Calculated properties

compound  space group  theory  atomic volume [Å³ per atom]  lab value
ZnSiO3  Cm, No. 8  PBEsol  9.9  ZnSiO3 (C2/c): volume 11.05 Å³/atom (diffraction)